When zinc-blende GaBi (No. 216) is calculated with LDA, the crystal density is 7.518 g/cc, the average nearest-neighbour interatomic distance is 2.714 Å, the a-axis lattice constant is 6.268 Å and the ⟨d⟩ from the Bi site to its 4 NNs is 2.714 Å.

We ran GGA-PBEsol on Fe6CoPt5 (P4/mmm) and found that its crystal density is 14.60 g/cc, its average nearest-neighbour interatomic distance is 2.612 Å, its a-axis lattice constant is 3.766 Å, its lattice parameter c is 10.99 Å and its ⟨d⟩ from the Pt site to its 12 NNs is 2.646 Å.

We ran GGA-PBE on copper tin telluride (Cu$_{2}$SnTe$_{3}$) (No. 9) and found that its crystal density is 5.869 g/cc, its average nearest-neighbour interatomic distance is 2.633 Å, its a-axis lattice constant is 7.582 Å, its lattice constant b is 13.11 Å, its lattice parameter c is 7.598 Å and its β (conventional cell) is 109.6 °. As measured, Cu2SnTe3 (cubic, F-43m) has a density of 6.29 g/cm³ (X-ray density, X-ray diffraction).

We ran GGA-PBE on Li6NiCl8 (Fm-3m) and found that its crystal density is 2.358 g/cc, its average nearest-neighbour interatomic distance is 2.499 Å, its a-axis lattice constant is 10.26 Å and its ⟨d⟩ from the Ni site to its 6 NNs is 2.422 Å. Measurements on it find a = 10.235 Å (powder, X-ray diffraction).

We ran GGA-PBE on C1 Hf1 N1 W1 (No. 156) and found that its crystal density is 14.24 g/cc, its average nearest-neighbour interatomic distance is 2.222 Å, its a-axis lattice constant is 3.000 Å, its lattice parameter c is 5.813 Å and its ⟨d⟩ from the W site to its 6 NNs is 2.192 Å.

When CuSbS2O8 (Pm) is calculated with GGA-PBEsol, the crystal density is 4.034 g/cc, the average nearest-neighbour interatomic distance is 1.582 Å, the a-axis lattice constant is 4.763 Å, the lattice constant b is 6.646 Å, the lattice parameter c is 4.962 Å and the β (conventional cell) is 98.50 °.

We ran GGA-PBEsol on FeRhPdNi (Pmmm) and found that its crystal density is 10.58 g/cc, its average nearest-neighbour interatomic distance is 2.583 Å, its a-axis lattice constant is 3.578 Å, its lattice constant b is 3.726 Å, its lattice parameter c is 3.813 Å and its ⟨d⟩ from the Rh site to its 12 NNs is 2.621 Å.

We ran LDA on zinc cadmium nickel oxide (ZnCdNi$_{4}$O$_{8}$) (No. 216) and found that its crystal density is 6.464 g/cc, its average nearest-neighbour interatomic distance is 1.933 Å, its a-axis lattice constant is 8.220 Å and its ⟨d⟩ from the Zn site to its 4 NNs is 1.976 Å.

When barium lead oxide (Ba$_{2}$PbO$_{4}$) (No. 55) is calculated with r²SCAN, the crystal density is 7.231 g/cc, the average nearest-neighbour interatomic distance is 2.338 Å, the a-axis lattice constant is 6.534 Å, the lattice constant b is 10.64 Å, the lattice parameter c is 3.606 Å and the ⟨d⟩ from the Ba site to its 7 NNs is 2.748 Å. Measurements on Ba2PbO4 (tetragonal, I4/mmm) find a density of 7.34 g/cm³.

We ran PBE+D3(BJ) on Al2 C1 O1 (No. 115) and found that its crystal density is 3.057 g/cc and its average nearest-neighbour interatomic distance is 1.928 Å. In the lab, Al2 C1 O1 (wurtzite type, P63mc) shows a density of 3.09 g/cm³ (X-ray density, x-ray diffraction).

We ran GGA-PBEsol on lanthanum iron aluminum oxide (La$_{2}$FeAlO$_{6}$) (No. 123) and found that its crystal density is 6.981 g/cc, its average nearest-neighbour interatomic distance is 2.041 Å, its a-axis lattice constant is 3.777 Å, its lattice parameter c is 7.614 Å and its mean distance between the La site and its first-shell neighbors is 2.671 Å.

We ran GGA-PBEsol on HfZrSi2O8 (Pm) and found that its crystal density is 3.706 g/cc, its average nearest-neighbour interatomic distance is 1.751 Å, its a-axis lattice constant is 4.143 Å, its lattice constant b is 5.946 Å, its lattice parameter c is 8.255 Å and its β (conventional cell) is 90.06 °.

We ran GGA-PBEsol on lead aluminum hafnium oxide (PbAl$_{2}$HfO$_{6}$) (No. 155) and found that its crystal density is 8.523 g/cc, its average nearest-neighbour interatomic distance is 1.973 Å, its a-axis lattice constant is 5.301 Å, its lattice parameter c is 12.86 Å and its ⟨d⟩ from the Pb site to its 12 NNs is 2.676 Å.

We ran GGA-PBE on manganese zinc germanide (Mn$_{6}$ZnGe) (No. 123) (remark: not the ground state) and found that its crystal density is 8.037 g/cc, its average nearest-neighbour interatomic distance is 2.491 Å, its a-axis lattice constant is 4.991 Å, its lattice parameter c is 3.878 Å and its ⟨d⟩ from the Zn site to its 12 NNs is 2.583 Å.

When hafnium zirconium vanadium oxide (HfZr$_{2}$VO$_{8}$) (No. 21) is calculated with GGA-PBEsol, the crystal density is 5.660 g/cc, the average nearest-neighbour interatomic distance is 1.987 Å, the a-axis lattice constant is 5.541 Å, the lattice constant b is 10.30 Å, the lattice parameter c is 5.548 Å and the ⟨d⟩ from the V site to its 6 NNs is 1.948 Å.

When As1 Ga3 N1 P1 (No. 156) is calculated with GGA-PBEsol, the crystal density is 5.094 g/cc, the average nearest-neighbour interatomic distance is 2.179 Å, the a-axis lattice constant is 3.684 Å, the lattice parameter c is 9.126 Å and the mean distance between the Ga site and its first-shell neighbors is 2.260 Å.

We ran GGA-PBEsol on magnesium tin oxide (MgSnO$_{2}$) (No. 26) and found that its crystal density is 4.302 g/cc, its average nearest-neighbour interatomic distance is 1.977 Å, its a-axis lattice constant is 3.341 Å, its lattice constant b is 7.856 Å, its lattice parameter c is 5.147 Å and its ⟨d⟩ from the Sn site to its 4 NNs is 2.445 Å.

When barium aluminum tantalum oxide (Ba$_{2}$AlTaO$_{6}$) (No. 225) is calculated with GGA-PBEsol, the crystal density is 7.682 g/cc, the average nearest-neighbour interatomic distance is 2.138 Å, the a-axis lattice constant is 7.938 Å and the ⟨d⟩ from the Al site to its 6 NNs is 1.966 Å.

We ran r²SCAN on Nb1 O10 Sb2 Ta1 (No. 6) and found that its crystal density is 5.876 g/cc, its average nearest-neighbour interatomic distance is 1.915 Å, its a-axis lattice constant is 3.856 Å, its lattice constant b is 3.819 Å, its lattice parameter c is 13.01 Å and its β (conventional cell) is 92.01 °.

When YNi3GaBi (P-6m2) is calculated with GGA-PBEsol, the crystal density is 9.033 g/cc, the average nearest-neighbour interatomic distance is 2.569 Å, the a-axis lattice constant is 5.456 Å, the lattice parameter c is 3.876 Å and the ⟨d⟩ from the Ni site to its 8 NNs is 2.614 Å.

We ran GGA-PBE on Mg3ZnO4 (Cmmm) and found that its crystal density is 4.304 g/cc, its average nearest-neighbour interatomic distance is 2.124 Å, its a-axis lattice constant is 6.039 Å, its lattice constant b is 8.545 Å, its lattice parameter c is 3.025 Å and its minimum distance from Zn to any other atom is 2.161 Å.

When Li4CaN2 (I41/amd) is calculated with GGA-PBEsol, the crystal density is 1.804 g/cc, the average nearest-neighbour interatomic distance is 2.016 Å, the a-axis lattice constant is 3.734 Å, the lattice parameter c is 25.30 Å and the ⟨d⟩ from the Ca site to its 6 NNs is 2.523 Å.

We ran r²SCAN on LaCd2 (P6/mmm) and found that its crystal density is 7.512 g/cc, its average nearest-neighbour interatomic distance is 3.107 Å, its a-axis lattice constant is 5.090 Å, its lattice parameter c is 3.583 Å and its ⟨d⟩ from the Cd site to its 3 NNs is 2.939 Å.

When Ge1 O2 Pb1 (No. 36) is calculated with rev-vdW-DF2, the crystal density is 7.823 g/cc, the average nearest-neighbour interatomic distance is 1.996 Å, the a-axis lattice constant is 4.871 Å, the lattice constant b is 5.042 Å, the lattice parameter c is 10.78 Å and the ⟨d⟩ from the Pb site to its 4 NNs is 2.461 Å.